Cr2MnSrO8 [No. 147], W at the Cr position, 1/6 substitution
functional: hybrid DFT (HSE06)
remark: not the ground state
calculated largest energy gap near the Fermi level: 2.371 eV
calculated HOMO-LUMO gap: 2.371 eV
net μ_spin per cell: 15 Bohr magnetons
highest spin magnetic moment among all atomic sites: 4.235 Bohr magnetons

AlMnF5 [No. 63]
functional: evGW@r2SCAN
calculated largest energy gap near the Fermi level: 9.246 eV
calculated HOMO-LUMO gap: 9.246 eV

AuBa2O2Cl [No. 166]
functional: B1WC
calculated largest energy gap near the Fermi level: 3.554 eV
calculated HOMO-LUMO gap: 3.554 eV

Cd3Zn3STe5 [P1], In substituting for Zn (site 1 of 3), 1 in 6
functional: DFT (PBEsol)
calculated largest energy gap near the Fermi level: 0.500 eV
calculated HOMO-LUMO gap: 0.000 eV

FeLa2LiO6 [No. 148], Ba at the La position, 1/8 substitution
functional: hybrid DFT (HSE06)
remark: not the ground state
calculated largest energy gap near the Fermi level: 2.176 eV
calculated HOMO-LUMO gap: 0.000 eV
net μ_spin per cell: 13 Bohr magnetons
highest spin magnetic moment among all atomic sites: 2.750 Bohr magnetons

K2Ca2SbBi [P4mm]
functional: B1WC
calculated largest energy gap near the Fermi level: 1.891 eV
calculated HOMO-LUMO gap: 1.891 eV

Cs2NaCeCl6 [Fm-3m], Rb substituting for Cs, 1 in 8
functional: hybrid DFT (HSE06)
remark: doubtful
calculated largest energy gap near the Fermi level: 4.811 eV
measured: Cs2NaCeCl6 (Fm-3m): optical gap 3.52 eV (nanostructure, UV-vis absorption)

plumboselite (Pb3SeO5), Sb at the Se position, 1/4 substitution
functional: hybrid DFT (HSE06)
calculated largest energy gap near the Fermi level: 2.413 eV
calculated HOMO-LUMO gap: 0.907 eV
net μ_spin per cell: 1 Bohr magnetons
highest spin magnetic moment among all atomic sites: 0.214 Bohr magnetons

ordered Hg0.5Zn0.5Se [No. 31], neutral Zn vacancy, 32-atom supercell
functional: hybrid DFT (HSE06)
calculated largest energy gap near the Fermi level: 1.018 eV
calculated HOMO-LUMO gap: 0.000 eV

GaAgMgSe3 [No. 8], I at the Se position (next to 1 Ag, 2 Ga and 1 Mg), doped with 8.33% iodine
functional: DFT (r2SCAN)
calculated largest energy gap near the Fermi level: 0.591 eV
calculated HOMO-LUMO gap: 0.000 eV

ordered PbS0.25Se0.75 [No. 25]
functional: hybrid DFT (HSE06)
calculated largest energy gap near the Fermi level: 0.670 eV
calculated HOMO-LUMO gap: 0.670 eV

Bi2SrO4 [No. 12]
functional: DFT (LDA)
calculated largest energy gap near the Fermi level: 2.589 eV
calculated HOMO-LUMO gap: 2.589 eV